Computed values

With DFT (PBEsol), we obtain for a 2D form of In$_2$TlI$_3$ a VBM depth below vacuum of 4.97 eV.
With r2SCAN meta-GGA, we obtain for cadmium incorporated on the aluminum sublattice in AlCuRu (space group F-43m) (site fraction 1/8) a substitution energy E$_{sub}$ of 1.52 eV.
With DFT (PBE), we obtain for silicon incorporated on the indium sublattice (next to 3 As and 1 P) in GaIn$_2$PAs$_2$ (space group P3m1) (site fraction 1/8) a substitution energy E$_{sub}$ of 0.61 eV.
Calculations on tellurium incorporated on the antimony sublattice in ordered GaP$_{0.5}$Sb$_{0.5}$ (space group P3m1) (site fraction 1/9) with DFT-LDA (remark: doubtful) yield a mean density of states in a window of roughly ±0.4 eV centred on E$_F$ of 0.121 states/eV per atom.
Calculations on Zr$_2$GeSiO$_8$ (space group I-4) with PBE0@PBE yield a calculated width of the largest electronic gap close to E$_F$ of 7.106 eV and a calculated HOMO-LUMO gap of 7.106 eV.
Calculations on the (11-20) face of wurtzite CdTe (11.7 Å slab) with bond-order (force field) yield a surface energy σ of 0.57 J m-2.
In the lab, AlP (F-43m) shows a band gap of 2.5 eV (4 K, excitonic edge of the indirect gap). Calculations on zinc-blende AlP (space group F-43m) with PBE+D3(BJ) yield a calculated bandgap energy of 1.66 eV.
Calculations on neutral tungsten on the molybdenum site (next to 1 S and 5 Se) in MoWS$_2$Se$_2$ (space group Pm) (24-atom cell, chemical potentials of the pure elements) with SevenNet-l3i5+D3(BJ) (machine-learned potential) yield an E$_{form}$ of 0.30 eV.